| Formula | Space group | Case | Method | Remark | Result | lab value |
|---|---|---|---|---|---|---|
| SiAsS$_{3}$ | C2/m | - | r²SCAN+rVV10 | - | enthalpy of formation -0.48 eV atom⁻¹ | - |
| SrGeS$_{2}$ | P4/mmm | - | HSE06 hybrid DFT | - | calculated direct gap E$_{g}$,dir 1.170 eV | - |
| ordered GeSe$_{0.25}$Te$_{0.75}$ | Pm | under 2 GPa pressure | B1WC | doubtful: the step to a band edge, which was taken from another method's bands, may not hold here | calculated E$_{g}$ 0.78 eV | - |
| Na$_{2}$H$_{4}$InO$_{4}$Cl | P4/nmm | - | SevenNet-l3i5+D3(BJ) (machine-learned potential) | - | V/N 13.1 Å3/atom | - |
| Ti$_{5}$CuNi$_{2}$ | P4$_{2}$/mmc | - | GGA-PBEsol | - | enthalpy of formation -0.16 eV atom⁻¹ | - |
| RuSn$_{2}$ | I4/mcm | uniaxial strain ∥ [100]: -0.8% | r2SCAN meta-GGA | - | lattice parameter c 5.784 Å; D$_{calc}$ 9.581 g/cm³; mean distance to the closest neighbouring atom 2.784 Å; shortest Ru nearest-neighbour distance 2.784 Å; largest Ru–ligand distance in the first coordination shell 2.892 Å; mean ε$_{trans}$ 0.227 % | unstrained RuSn2 (I4/mcm): a = 6.389, c = 5.693 Å (diffraction) |
| TiNiAl$_{6}$ | C2/m | under 2.5 GPa pressure | r²SCAN+rVV10 | - | DOS within ~0.2 eV of E$_{F}$ 0.371 states/eV per atom | - |
| PdNi | Cmcm | ferromagnetic order | RPA@PBEsol | doubtful: it includes the strain energy of another functional's geometry | enthalpy of formation 0.00 eV atom⁻¹ | - |
| In$_{2}$Ga$_{2}$As$_{3}$Sb | Fmm2 | - | SevenNet-0 (machine-learned potential) | without LO-TO splitting | highest optical phonon frequency at Γ 206 cm^-1 | - |
| AuSbSe | C2/m | - | r2SCAN meta-GGA | - | V/N 25.9 Å3/atom | - |
| Hf$_{3}$GeO | Cmcm | +2.4% [100] uniaxial strain, lateral dimensions fixed | GGA-PBEsol | - | reflectivity R(λ = 589 nm) 49.40 %; optical constant n at 589 nm 3.075; optical extinction coefficient at a wavelength of 589 nm 2.775; optical constant n at 193 nm 1.771; optical extinction coefficient at a wavelength of 193 nm 1.947 | - |
| chromium monosilicide | P2$_{1}$3 | +1.5% equibiaxial strain in (111) | BEEF-vdW | - | V/N 12.3 Å3/atom | unstrained CrSi (P213): volume 12.33 Å³/atom (diffraction) |
| C$_{6}$H$_{8}$Cl$_{2}$N$_{2}$Pt | P2/c | - | optB86b-vdW+U | - | calculated E$_{g}$ 1.38 eV | - |
| CsO$_{2}$Cl | Cmcm | -1.5% equibiaxial strain in (100) | GGA-PBEsol | - | V/N 22.4 Å3/atom | - |
| C$_{6}$H$_{7}$N$_{3}$O$_{3}$ | P2$_{1}$/c | -0.8% equibiaxial strain in (001) | N12 | doubtful | electron effective mass 4.21 m0 | - |
| Pt3Ir2Co5 | P3m1 | - | GGA-PBEsol | - | magnetic moment per atom 0.91 Bohr magnetons per atom | - |